Computed values

Ga4Se3S5 (space group P1)
functional: GGA-PBEsol
remark: doubtful
mean high-frequency relative permittivity: 8.620
n∞ (orientational average): 2.936

RbCrSe2 (space group I-4m2)
functional: r²SCAN
K0: 31 GPa

PbZn3Te4 (space group P-43m)
functional: r²SCAN
lattice constant a: 6.417 Å
ρ_calc: 5.742 g/cm3
nearest-neighbor distance averaged over all atoms: 2.744 Å

chalcopyrite CuTlSe2
functional: GGA-PBEsol
V/N: 25.1 A^3/atom
experiment: volume 24.81 Å³/atom (diffraction)